DFT results

Calculations on ZnCd2Se3 (Imm2) with r²SCANh yield a calculated energy band gap of 1.8 eV. In experiments on ZnCd2Se3 (alloy, P63mc), the band gap is 1.99 eV (295 K, photoluminescence). With r2SCAN, we obtain for Nb8ScGd7O32 (C2) a calculated energy band gap of 4.1 eV.